DFT results

crystal  symmetry  system  theory  remark  result  expt.
Lu2OS2  P21/c  at 10 GPa  SOGGA  -  calculated energy gap 2.4 eV  -
InGaAlTe4  P-421m  P-4 order with 33% unlike pairs  DFT (r2SCAN)  -  density of states within about 0.4 eV of the Fermi energy 0.258 states/eV per atom  -
CrMoPt6  P-6m2  -  DFT (PBEsol)  -  c33 412.5 GPa; c44 65.89 GPa; largest on-site spin moment 2.767 Bohr magnetons; polycrystalline Poisson's ratio ν (Hill average) 0.349; vL (polycrystal) 4.636 km/s; S-wave velocity of the polycrystalline material 2.235 km/s  -
AlZn2CuTe4  Fmm2  -  TASK  -  calculated energy gap 2.2 eV  -
Al3Rh2Fe  P4/mmm  -  DFT (PBEsol)  -  K0 208 GPa  -
HgCa2O2I2  C2/m  -  SevenNet-0 (machine-learned potential)  -  heat of formation -1.8 eV atom⁻¹  -
LiSrAs  P6_3/mmc  -  DFT-LDA  -  K0 47 GPa  -
AuAsS4  C2/c  -  SevenNet-l3i5 (machine-learned potential)  without LO-TO splitting  highest optical phonon frequency at Γ 355 1/cm  -
TaHf2S4Se2  P3m1  -  DFT-LDA  -  density of states within about 0.2 eV of the Fermi energy 0.358 states/eV per atom  -
C28H14O6  P2_1/c  at 8 GPa  SCC-DFTB+LJ (tight binding)  doubtful  harmonic average of the effective mass of holes over crystal directions 4.857 mₑ  -
SnMn3  Fm-3m  -4.5% uniaxial strain along [001]  rVV10  not the ground state; doubtful  cell volume per atom 14 Å3/atom  unstrained SnMn3 (P63/mmc): volume = 15.77 Å³/atom (diffraction)
Fe3N2  I4/mmm  spins ferromagnetic  PBEsol+SOC  -  net magnetization 1.4 Bohr magnetons per atom  -
ordered Sn0.5Si0.125Ge0.375  R3m  -0.75% uniaxial strain along [0001]  DFT (r2SCAN)  -  density of states within about 0.2 eV of the Fermi energy 0.090 states/eV per atom; E_strain 0.578 meV/atom; tension-positive uniaxial stress -0.779 GPa  -
GaAgMg2Te3Se  Cc  -  PET-OMat-S (machine-learned potential)  -  VRH shear modulus G 14.26 GPa; VRH Young's modulus 38.05 GPa; Γ-point frequency of the computational cell's topmost phonon branch 267.4 1/cm; relative energy vs. the Cm ordering with 67% heteroatomic pairs 15.17 meV/atom; polycrystalline Poisson's ratio ν (Hill average) 0.334; vL (polycrystal) 3.547 km/s  -
HgKRbSb  P-3m1  -  DFT (r2SCAN)  -  mass density 4.789 g/cm^3; average nearest-neighbour interatomic distance 3.436 angstrom; a-axis length 5.629 angstrom; c lattice constant 11.29 angstrom; shortest interatomic distance involving Hg 3.250 angstrom  -
Cu4AgDy  F-43m  +2% biaxial strain in the (111) plane  hybrid DFT (HSE06)  -  calculated energy gap 0.0 eV  -
C12H10Br2ZnN2O4  P-1  -  rVV10  -  harmonic average of the effective mass of holes over crystal directions 0.994 mₑ; VRH shear modulus G 6.31 GPa; VRH Young's modulus 16.97 GPa; polycrystalline Poisson's ratio ν (Hill average) 0.344  -
C4Cl4S3  P-1  at 2 GPa  r²SCAN+D3(BJ)  -  harmonic average of the effective mass of holes over crystal directions 3.220 mₑ  -
MnLiCs2Cl6  Fm-3m  -  TPSS  -  density of states within about 0.2 eV of the Fermi energy 0.353 states/eV per atom; electron spin polarization in an energy window around EF 100 %; largest on-site spin moment 3.734 Bohr magnetons  -
tetragonal SnSrO3  I4/mcm  -1.5% biaxial strain in the (001) plane  N12  -  me* 0.32 mₑ  -
ordered Ga0.5Al0.5Se  P-6m2  -2% biaxial strain in the (0001) plane  PBEsol+D3(BJ)  -  cell volume per atom 23 Å3/atom  -
AlRu3YP  P-6m2  -  PET-OMat-S (machine-learned potential)  -  c44 86.14 GPa; polycrystalline Poisson's ratio ν (Hill average) 0.377; vL (polycrystal) 5.418 km/s; S-wave velocity of the polycrystalline material 2.407 km/s; Debye temperature from elastic constants 318.4 K  -
B2 CaO  -  -  DFT (r2SCAN)  -  me* 0.62 mₑ  CaO (phase not stated): electron mass = 0.68 m_e (700 to 800 K, polaron, Hall mobility)
CuReO4  I41cd  -  rev-vdW-DF2  doubtful: it includes the strain energy of another functional's geometry  heat of formation -1.4 eV atom⁻¹  -